## Ba6Ga5N (barium gallium nitride) (space group R-3c)
r²SCAN results
N 2p orbital occupancy per atom: 4.7
centroid of the occupied N 2p PDOS (EF = 0): -2.10 eV

## InVF6 (indium vanadium fluoride) (space group R-3)
r2SCAN+U results
magnetic moment: 0.2 μB per atom

## Ag2PbZrCl8 (space group P-1)
r2SCAN+rVV10 results
hole effective mass along a direction 15° from [1−10]: 1.1 m_0
hole effective mass mh* at 21° from the (001) normal: 1.9 m_0
hole effective mass along a direction 16° from [110]: 42 m_0

## Ba2CaWO6 (barium calcium tungsten oxide) (space group R-3)
r²SCAN results
magnitude of the Ca quadrupole coupling constant: 0.309 MHz
frequency of the uppermost Ca NQR line: 0.066 MHz
principal EFG component Vzz at the W site: 0.67 ×10²¹ V/m²
η of the EFG at W: 0.00
principal EFG component Vzz at the O site: -0.26 ×10²¹ V/m²
η of the EFG at O: 0.81

## Y2H2TeSe (space group P-3m1)
HSE06 results
theoretical smallest valence-to-conduction band separation at the same k-point: 2.43 eV
theoretical band-gap energy (incl. SOC): 2.14 eV
theoretical lowest direct energy gap with spin–orbit effects: 2.14 eV

## W2MoS6 (tungsten molybdenum sulfide) (space group P3m1)
r2SCAN+rVV10 results
average Bader charge of W: 1.46 e
average Bader charge of Mo: 1.31 e
average Bader charge of S: -0.70 e

## ZrPd7Sn2 intermetallic (space group I4/mmm)
r²SCAN results
CIELAB lightness L*: 84
CIELAB red-green coordinate a*: -1
colour coordinate b*: 3
chroma C*: 3

## Zn8Si (zinc silicide) (space group I4/mmm)
r²SCAN results
remark: elastically unstable
density: 7.03 g/cm³

## Nb14RuPd (space group Cmmm)
r²SCAN results
width of the photon-energy range with hyperbolic dispersion: 0.00 eV
avg. Im ε_inter for λ from 800 to 2500 nm: 63

## BiSb3 (bismuth antimonide) (space group Pmm2)
r2SCAN+rVV10 results
real part of the dielectric constant at a wavelength of 633 nm: -11
ε″(633 nm): 46

## ScAg3Zn8 (space group P3m1)
r²SCAN results
reflectance dip wavelength: 440 nm
reflectance at the dip minimum: 58 %

## Ta2FePtSn2 (space group I-42d)
r²SCAN results
Sn 5s orbital occupancy per atom: 1.3
DOS-weighted average of E − E_VBM over occupied Sn 5s states: -8.06 eV
Sn 5p orbital occupancy per atom: 3.0
DOS-weighted average of E − E_VBM over occupied Sn 5p states: -3.17 eV

## Ag5Se2F (space group Cm)
r²SCAN results
remark: elastically unstable
stiffness matrix element C44: -3.4 GPa
stiffness matrix element C55: 23.0 GPa
stiffness matrix element C66: 15.2 GPa
stiffness matrix element C15: 10.3 GPa
stiffness matrix element C25: -9.9 GPa
stiffness matrix element C35: 7.9 GPa

## Li3MnPtO6 (lithium manganese platinum oxide) (space group C2)
r²SCAN results
energy above the convex hull: 82 meV atom⁻¹
atomisation energy per atom: 4.44 eV per atom
density: 5.74 g/cm³
formation energy per atom including spin-orbit coupling: -1.659 eV per atom

## C10H7Br3N2O (space group P-1)
r2SCAN+rVV10 results
formation energy from the elements: 0.0 eV per atom

## Ti5Ge2As2 (space group Cmce)
r²SCAN results
electronic density of states at the Fermi level N(EF): 0.33 per eV per atom

## SrY3Ru intermetallic (space group Pmma)
r²SCAN results
Sr 4d projected DOS at the Fermi level (states/eV per Sr atom): 0.78
Y 4d projected DOS at the Fermi level (states/eV per Y atom): 0.75
Ru 4d projected DOS at the Fermi level (states/eV per Ru atom): 0.21

## InBi intermetallic (space group P6_3/m)
r2SCAN+rVV10 results
average volume per atom: 31 A^3/atom
expt.: InBi (P4/nmm): volume = 29.88 Å³/atom (diffraction)

## TaNb8 (space group I4/mmm)
r²SCAN results
smallest niobium–niobium separation d_min: 2.85 Å
shortest Ta–Nb distance: 2.87 Å

## SrPt2Al5 (space group Immm)
r²SCAN results
maximum ρλ over the transport axes: 22.0 ×10⁻¹⁶ Ω m²

## NaSn2MoF8 (space group P-1)
r2SCAN+U shifted to the HSE06 gap results
zero-frequency electronic refractive index: 1.69
electronic dielectric constant: 2.85
refractive index at 589 nm: 1.73
zero-frequency electronic birefringence Δn(0): 0.045
refractive-index anisotropy at 589 nm: 0.056
Abbe value: 23

## AgBi intermetallic (space group P2_1/m)
r2SCAN+rVV10 results
C_abs/V of a small sphere in water (400–700 nm): 15 μm²/μm³
C_abs/V of a small sphere in water (700–1350 nm): 3.6 μm²/μm³

## C6H4N2S2 (space group P2_1/c)
r2SCAN+rVV10 results
theoretical smallest valence-to-conduction band separation at the same k-point: 2.71 eV

## Sc5Mg2Rh2Ag intermetallic (space group P4/mbm)
r²SCAN results
formation energy from the elements: -0.5 eV per atom

## NaICl4 (space group C2/c)
r2SCAN+rVV10 results
formation energy from the elements: -0.9 eV per atom

## Mo2Si (space group I4/mcm)
r²SCAN results
average Bader volume of Mo: 15.0 Å³
average Bader volume of Si: 13.2 Å³

## ScAlF6 (space group R-3)
r²SCAN results
formation energy from the elements: -4.1 eV per atom

## Sr2GaTaO6 (strontium gallium tantalum oxide) (space group Fm-3m)
r²SCAN results
energy above the convex hull: 0.0 meV atom⁻¹
atomisation energy per atom: 6.19 eV per atom
density: 7.05 g/cm³
formation energy per atom including spin-orbit coupling: -3.047 eV per atom

## MgMnO(PO4) (space group Cc)
r2SCAN+U results
first-order pressure coefficient of the electronic gap: 31.2 meV/GPa
theoretical bandgap volume deformation potential αV: -3.61 eV
theoretical volume deformation potential of the minimum direct band gap: -3.65 eV
d(log moment)/d(log volume): 0.19
K: 116 GPa

## Rb2BeSe2 (rubidium beryllium selenide) (space group Ibam)
r2SCAN+rVV10 results
electron effective mass m*: 0.28 m_0

## Ni8Ir intermetallic (space group I4/mmm), 193Ir Mössbauer spectrum
r²SCAN results
Ir IS vs. Ir metal: 1.05 mm/s

## C8H8FNO (space group Cc)
r2SCAN+rVV10 results
modulus of rigidity: 4.8 GPa
Young's modulus (Y): 12.7 GPa
Poisson's ratio: 0.34
density: 1.42 g/cm³
K: 12.2 GPa
AU: 6.3